Calculated properties

formula & symmetry & case & method & result & experiment \\
\hline
monoclinic H3TeCCl3 & P21/c, No. 14 & -2% uniaxial strain along [010] & rev-vdW-DF2 & calculated band gap 2.9 eV & - \\
monoclinic MgSiO3 & C2/m, No. 12 & - & DFT (PBE) & mean atomic volume 10 Å3/atom & MgSiO3 (Pbca): volume = 10.43 Å³/atom (diffraction) \\
monoclinic Sc5Al2P7 & C2/m, No. 12 & - & DFT (PBE) & mean atomic volume 18 Å3/atom & - \\
Ca2MnSi3 & P6/mmm & - & DFT (PBE) & mean atomic volume 26 Å3/atom & - \\
Cu2AuIn2 & P3m1 & - & DFT (PBEsol) & mean density of states in a window of roughly ±0.2 eV centred on EF 0.255 states/eV per atom & - \\
hexagonal RbLiO & P63/mmc, No. 194 & - & MACE-MPA-0 (machine-learned potential) & lowest optical phonon frequency at Γ (imaginary shown as negative) 60.45 1/cm & - \\
trigonal PbCdSe2 & P3m1, No. 156 & - & r2SCAN meta-GGA & electron effective mass m* 0.37 m_e & - \\
CdZnSn2O6 & R3 & R3 order with 54% unlike pairs & DFT (PBEsol) & mean atomic volume 12 Å3/atom & - \\
hexagonal CaHfAu10 & P6/mmm, No. 191 & - & DFT (PBEsol) & mean density of states in a window of roughly ±0.4 eV centred on EF 0.472 states/eV per atom & - \\
hexagonal ZnTe & P63mc, No. 186 & - & WC & calculated min. direct gap 1.223 eV & ZnTe (sphalerite, F-43m): band gap = 2.2 eV \\
rhombohedral Cs2Al2SO3 & R-3m, No. 166 & +0.75% biaxial strain in the (0001) plane & DFT (PBE) & hole effective mass (harmonic mean over directions) 1.849 m_e; E_strain 1.309 meV atom⁻¹; mean in-plane normal stress in the tension-positive convention 1.443 GPa & - \\
FeRhO4 & - & 2D form & DFT (PBE) & mean density of states in a window of roughly ±0.2 eV centred on EF 0.775 states/eV per atom; spin polarization near the Fermi level -17.35 %; largest single-site spin moment (m_max) 2.099 μB & - \\